Simulation summary

## CuSnO2 (space group P4mm)
RPBE results
calculated band gap: 0.0 eV

## L21 AuAgZn2
PBE results
remark: without LO-TO splitting
highest phonon wavenumber at q = 0 (without LO–TO splitting): 171 cm^-1

## Pb4Mn4PAs3 (space group Pmm2)
r2SCAN results
remark: doubtful: it includes the strain energy of another functional's geometry
formation energy: -0.1 eV atom⁻¹

## rutile GeO2 (space group P42/mnm), +1.5% biaxial strain in the (001) plane, other dimensions held
PBE results
mean nearest-neighbour distance: 1.906 Å
min. Ge–1NN distance: 1.906 Å
maximum first-shell bond length around germanium: 1.987 Å

## Pb2ZrTiO6 (space group Pmm2), +3% biaxial strain in the (001) plane
SevenNet-0 (machine-learned potential) results
remark: doubtful: the cells may differ in a second way, such as a distortion that only some of them made, so their differences needn't come from the stated change
E_strain: 4.515 meV atom⁻¹

## Bi2InGaO6 (space group P-6m2, no. 187)
RPBE results
remark: doubtful: it includes the strain energy of another functional's geometry
formation energy: -1.2 eV atom⁻¹

## CoCuAl2 (space group Fm-3m, no. 225)
PET-OMat-S (machine-learned potential) results
formation energy: -0.4 eV atom⁻¹

## Ag3Cu3Sb2 (space group Pmm2)
PET-OMat-S (machine-learned potential) results
remark: without LO-TO splitting
highest phonon wavenumber at q = 0 (without LO–TO splitting): 167 cm^-1

## TiMoN (space group I-4m2, no. 119)
PBEsol results
density of states N(E) averaged over approximately E_F ± 0.2 eV: 0.550 states/eV per atom

## h-BN, biaxial ε_∥ = -1.5%, (0001) plane
rev-vdW-DF2 results
remark: without LO-TO splitting
highest phonon wavenumber at q = 0 (without LO–TO splitting): 1430 cm^-1
measured: unstrained BN (hexagonal layered (h-BN), P63/mmc): highest zone-centre phonon = 1365 cm⁻¹ (powder, Raman spectroscopy)

## Mg2CdZn3O6 (space group Cm, no. 8)
MACE-MPA-0 (machine-learned potential) results
B_0: 111 GPa

## Ba2RuTaO6 (space group P4/mmm)
PBE results
volume: 14 A^3/atom

## TaNbO5 (space group I4mm, no. 107)
PBEsol results
remark: doubtful: it includes the strain energy of another functional's geometry
formation energy: -2.6 eV atom⁻¹

## cassiterite (SnO2), [100]–[001] shear strain: +2.25%
PBEsol results
mean nearest-neighbour distance: 2.064 Å
min. Sn–1NN distance: 2.064 Å
maximum first-shell bond length around tin: 2.082 Å

## NiAsSe (space group P213, no. 198), at 4 GPa
PBE results
density of states N(E) averaged over approximately E_F ± 0.4 eV: 0.478 states/eV per atom

## LuYAl2O6 (space group Imm2, no. 44)
PBE results
calculated band gap: 4.6 eV